At the isotropic Eliashberg theory in r2SCAN level, Ir2LiSi in Fm-3m shows a superconducting temperature by isotropic Eliashberg theory in r2SCAN of 0.0 K.

According to r2SCAN+rVV10, manganese trichloride in C2/c has a volume of 21.2 Å³/atom.

At the PBEsol level, AsLiSnTe in Pca2_1 shows a volume of 28.9 Å³/atom.

At the HSE06 level, BaC2N2Se2 in C2/c shows a calculated least direct gap of 4.55 eV.

At the r²SCAN level, Sc3B4S in R-3m shows a formation energy of -1.14 eV/atom.

According to r2SCAN+rVV10, from the Fermi surface, MoTaTe2 in P-6 has a mean plasma frequency of 2.03 eV.

At the RPBE level, HfMo8Ga in R-3m (compare: mixture) shows a band gap in RPBE of 0.00 eV.

At the r2SCAN with independent particles and G0W0's gap, where absorption reaches 1 per μm level, diboron trisulfide in P1 (gap: G0W0, wavelength: 589, thickness: 500) (remark: by direct transitions alone, 0.03 eV above the indirect gap) shows a photon energy at which absorption reaches 1 per μm of 4.09 eV.

At the r2SCAN+rVV10 level, In4NiSr in Cmcm shows a calculated band gap of 0.00 eV.

According to HSE06, P2S6Sn in R3 has a net magnetic moment of 0.00 μB/atom.

At the r2SCAN+rVV10 level, Li2SnGeS4 in Fmm2 shows a volume of 20.4 Å³/atom.

At the r²SCAN level, Ruddlesden-Popper F7K3Zn2 shows a formation energy of -2.86 eV/atom.

According to r²SCAN, CuHfLiSSe2 in Cmcm has a volume of 19.8 Å³/atom.

At the r2SCAN+rVV10 level, CsMo3S3 in P6_3/m shows a volume of 23.4 Å³/atom.

At the r²SCAN level, scheelite strontium tungstate in I4_1/a shows an electronic permittivity by r2SCAN of 3.34.

According to r2SCAN+rVV10, HIn2Na4 in Cmmm has a share of sunlight that a flat surface absorbs of 52 %, a plasmonic quality −ε1/ε2 at 633 nm of 0.00, a reflectance at 633 nm of 35 %, a transmittance of daylight through a film 10 nm thick of 40 %, a contrast of the reflectance between polarisations at 633 nm of 40 points and a ratio of the second-greatest to the greatest of the three principal plasma energies of 0.96.

According to r²SCAN, RbBF4 in F-43m (remark: without LO-TO splitting) has a highest zone-center phonon frequency of 1060 cm-1.

According to r2SCAN+rVV10, silver(I) chromate in Fddd has a density of 5.87 g/cm³, an energy above competing phases of 16 meV/atom and a cohesive energy of 4.25 eV/atom. When Ag2CrO4 (Pnma) is measured, the density is 5.625 g/cm³ (298 K).

At the r²SCAN level, NaCa in Pm-3m shows a width of the hyperbolic range of photon energy of 0.00 eV and a least plasma energy over polarisations of 5.43 eV.

According to r2SCAN+rVV10, Nb2TaTe2 in I4/mmm has a calculated band gap of 0.00 eV.

According to r2SCAN+rVV10, La3PSe3 in Pm-3m has a volume of 31.3 Å³/atom.

According to PBEsol, at 300 K with vibrations, perovskite-type BNdRh3 has a volume at 300 K with vibrations by PBEsol of 14.96 Å³ per atom. As measured, it has a volume of 14.92 Å³/atom (diffraction).

According to DD-r2SCANH with spin-orbit coupling, Na2Nb3O9Tl in P3c1 has an excess of the least direct gap over the band gap by DD-r2SCANH of 0.29 eV.

According to r2SCAN+rVV10, Br3CuK2 in Pnma has a volume of 28.9 Å³/atom.